Computed values

MgZn3Te4 (P-4m2); r²SCAN+rVV10; ΔE_f: -0.65 eV atom⁻¹
Bi3ZrGe6O18 (P3); DFT-r2SCAN; ΔE_f: -1.77 eV atom⁻¹
LiHgAsO4 (Cmcm); DFT-r2SCAN; ΔE_f: -1.33 eV atom⁻¹
ScNi4Ge2 (P42/mnm); DFT-r2SCAN; ΔE_f: -0.49 eV atom⁻¹
Pm2HgSe (P4/mmm); DFT-r2SCAN; ΔE_f: -1.28 eV atom⁻¹
YHf3N (Pm-3m); DFT-r2SCAN; ΔE_f: -0.56 eV atom⁻¹
RbScHBP2O9 (P-1); DFT-r2SCAN; ΔE_f: -2.65 eV atom⁻¹
BaAu (Pnma); DFT-r2SCAN; ΔE_f: -0.79 eV atom⁻¹
Th3AsSe2 (C2/c); r²SCAN+rVV10; ΔE_f: -1.71 eV atom⁻¹
GeSbSe (C2/m); r²SCAN+D4; ΔE_f: -0.10 eV atom⁻¹
PrPt2In6Sn (I4/mmm); r²SCAN+rVV10; ΔE_f: -0.60 eV atom⁻¹
Zr2RuGa3 (P63/mmc); DFT-r2SCAN; ΔE_f: -0.65 eV atom⁻¹
Hf15SiO32 (P1); DFT-r2SCAN; ΔE_f: -3.71 eV atom⁻¹
YSb3Te6 (R3m); DFT-r2SCAN; ΔE_f: -0.50 eV atom⁻¹
LiBa4CaSi8B4O28 (Fmm2); DFT-PBEsol; ΔE_f: -2.85 eV atom⁻¹
La2EuO3 (P-3m1); r²SCAN+rVV10; ΔE_f: -3.12 eV atom⁻¹
Ca48TiGe7O64 (Fm-3m); DFT-r2SCAN; ΔE_f: -3.00 eV atom⁻¹
HfV3O9 (P21/c); r²SCANh; ΔE_f: -2.83 eV atom⁻¹
Ba3Ge2B6O16 (P-1); DFT-r2SCAN; ΔE_f: -2.69 eV atom⁻¹
TaNb2C3 (C2/m); DFT-r2SCAN; ΔE_f: -0.66 eV atom⁻¹
LuOI (P4/nmm); optB86b-vdW; ΔE_f: -2.76 eV atom⁻¹
Hf5N4 (P-3m1), no spin; DFT-r2SCAN; ΔE_f: -1.73 eV atom⁻¹
FeGeSbO6 (P-31c); r²SCAN+U; ΔE_f: -1.70 eV atom⁻¹
ramsdellite TiO2 (Pnma); r²SCAN+rVV10; ΔE_f: -3.32 eV atom⁻¹ [experiment: TiO2 (P42/mnm): formation enthalpy = -943.9 kJ/mol (298 K, CODATA review of thermochemical data)]